crystal & space group & case & method & remark & magnetic moment [μB/atom] & lab value \\
\hline
rhombohedral strontium iron silver oxide Sr$_{2}$FeAgO$_{6}$ & No. 148 & - & PBEsol+SOC & - & 0.35 & - \\
trigonal diiron silicide & No. 164 & biaxially strained by +1% in the (0001) plane & HSE06 & doubtful: the cells may be in different spin or electronic states, so their differences needn't come from the stated change & 1.69 & - \\
orthorhombic barium copper oxide BaCu$_{3}$O$_{4}$ & No. 65 & biaxially strained by +1% in the (010) plane & HSE06 & doubtful & 0.12 & - \\
tetragonal magnesium nickel oxide MgNiO$_{2}$ & No. 141 & biaxially strained by +1% in the (001) plane & HSE06 & not the ground state & 0.50 & - \\
monoclinic manganese cobalt phosphide MnCoP$_{4}$ & No. 10 & in the MnRuP$_{4}$ lattice & r²SCAN+rVV10 & - & 0.18 & - \\
tetragonal tantalum molybdenum chromium nitride TaMo$_{2}$CrN$_{2}$ & No. 99 & - & HSE06 & doubtful & 0.33 & - \\
tetragonal intermetallic FeBi$_{2}$ & No. 140 & - & TM & - & 0.81 & - \\
tetragonal intermetallic FeIr$_{2}$Rh & No. 119 & under 2 GPa pressure & LAK & - & 0.95 & - \\
orthorhombic cesium cobalt sulfide CsCoS$_{2}$ & No. 71 & - & BEEF-vdW & - & 0.64 & - \\
hexagonal Eu$_{2}$Cu$_{2}$SiGe & No. 187 & - & HSE06 & doubtful: it relaxed to a cell whose proportions differ from the given one's by over 8% & 2.31 & - \\
cubic scandium iron oxide Sc$_{3}$FeO & No. 221 & biaxially strained by -0.5% in the (111) plane & r2SCAN & - & 0.23 & - \\
tetragonal intermetallic TaNiRhZn & No. 119 & in the TaIrRhZn lattice & HSE06 & - & 0.08 & - \\
cubic intermetallic Ti$_{2}$VW & No. 225 & - & LDA & - & 0.00 & - \\
tetragonal intermetallic FeBe$_{3}$ & No. 123 & uniaxial [110] strain of -0.8% & r²SCAN-L & not the ground state; doubtful: it relaxed to a cell whose proportions differ from the given one's by over 8% & 0.00 & - \\
monoclinic intermetallic Ni$_{8}$AgAu & No. 10 & - & r2SCAN & - & 0.58 & - \\
orthorhombic scandium titanium sulfide Sc$_{2}$TiS$_{4}$ & No. 65 & in the Sc$_{2}$HfS$_{4}$ lattice & HSE06 & - & 0.18 & - \\
Eu2GaAl & R3m & - & rVV10+SOC & - & 3.67 & - \\
orthorhombic LaMn$_{2}$Ge$_{2}$N & No. 65 & under biaxial strain of +2% in the (001) plane, other dimensions fixed & HSE06 & - & 0.00 & - \\
tetragonal intermetallic FeRh$_{2}$In & No. 123 & under 9 GPa pressure & LDA & - & 1.02 & - \\
O3-cobalt dioxide & - & - & rVV10 & - & 0.31 & - \\
trigonal VPtS$_{3}$Te & No. 156 & - & HSE06 & - & 0.23 & - \\
pyrochlore Lu$_{2}$V$_{2}$O$_{7}$ & No. 227 & under 12 GPa pressure & r2SCAN & - & 0.18 & Lu2V2O7 (Fd-3m): net moment 0.176 μB/atom (at 5 K, by magnetisation measurements, on a polycrystal) \\
M'-type gadolinium tantalate & - & biaxially strained by -1% in the (001) plane & r2SCAN & - & 1.17 & unstrained GdTaO4 (C2/c): saturation moment per atom 1.147 μB (powder, saturating magnetisation at 2 K and 9 T) \\
VReS₃Te & P3m1 & constrained to the MoReS₃Te lattice & PBEsol+SOC & - & 0.06 & - \\